compound; symmetry; system; lab value; functional; cell volume per atom [Å^3/atom]
tetragonal V-Rh-Zn-In compound V4Rh4ZnIn3; I4mm, no. 107; -; -; r²SCAN; 16
In4P3Sb; Pmm2; -; -; PBEsol; 27
hexagonal lead telluride PbTe; P6_3/mmc, no. 194; -2.4% isotropic strain within the (11-20) plane; unstrained PbTe (Fm-3m): volume = 29.18 Å³/atom (diffraction); LC-ωPBE+SOC; 33
orthorhombic SnPb3STeSe2; Pmm2, no. 25; uniaxially strained by +2% along [100]; -; PET-OMat-S (machine-learned potential); 31
hexagonal europium iridium boride EuIr3B2; P6/mmm, no. 191; -; -; HSE06; 13
InGa3TlSb5; R3m; -; -; r²SCAN; 32
α-cristobalite GeO2; P4_12_12, no. 92; +3% isotropic strain within the (110) plane; unstrained GeO2 (P42/mnm): volume = 9.23 Å³/atom (diffraction); LDA; 14
Hf3SnS8; P-3m1; -; -; rVV10; 23
hexagonal scandium copper aluminum germanide Sc3CuAl3Ge2; P-62m, no. 189; -; -; AM05; 17
cubic Mg-Y-Au-Ga compound MgYAuGa; F-43m, no. 216; uniaxially strained by -1% along [110]; -; MACE-MPA-0 (machine-learned potential); 21
monoclinic Ir2Si3Ge; Pm, no. 6; -; -; r²SCAN; 16
Pt2AgAu5; I4/mmm; -; -; PBEsol; 16
tetragonal europium silver gallium germanide EuAg2GaGe; I4mm, no. 107; -; -; r²SCAN; 21
rhombohedral ZnB2SiO6; R-3, no. 148; -; -; HSE06; 8
hexagonal titanium silver antimonide Ti6AgSb2; P-62m, no. 189; -; -; r²SCAN; 18
Ba4Se3Te; I4/mmm; -; -; r²SCAN; 39